[PET-OMat-S (machine-learned potential)] Mn6Te5S [R3], -0.8% uniaxial strain along [11-20]: volume = 22.0 Å3/atom
[r2SCAN] Hf1 Mg3 Pd6 Ti2 [Cmmm, no. 65]: volume = 16.5 Å3/atom
[rMS-RPBEl] As2 In5 Sb3 [Imm2, no. 44]: volume = 33.0 Å3/atom
[r2SCAN+D3(BJ)] KHI2 [R-3m]: volume = 43.9 Å3/atom
[r2SCAN] BaSrAu2S2F2 [P4mm]: volume = 19.8 Å3/atom
[rVV10] C12H8AgN5O3 [C2], at 2 GPa: volume = 9.8 Å3/atom [expt.: C12H8AgN5O3 (C2) at ambient pressure: volume = 11.46 Å³/atom (293 K, diffraction)]
[BEEF-vdW] tetragonal InTe [I4/mcm]: volume = 35.3 Å3/atom [expt.: InTe (Fm-3m): volume = 29.22 Å³/atom (diffraction)]
[CHGNet 0.3.0 (machine-learned potential)] Pb1 Pd7 [Fm-3m, no. 225], 6 GPa: volume = 15.7 Å3/atom
[PBEsol] Bi1 La3 Se2 [P-3m1, no. 164], (0001)-plane biaxial strain: +1.5%: volume = 30.1 Å3/atom
[N12] Ge1 Si4 Sn3 [P3m1, no. 156], (0001)-plane biaxial strain: +1.6%: volume = 25.7 Å3/atom
[PBEsol] Al1 N4 Sc3 [C2/m, no. 12]: volume = 10.5 Å3/atom
[PET-MAD-S 1.6 (machine-learned potential)] Ag1 F6 Pt1 [R-3, no. 148], ε_[1-100] = +2%, uniaxial: volume = 13.8 Å3/atom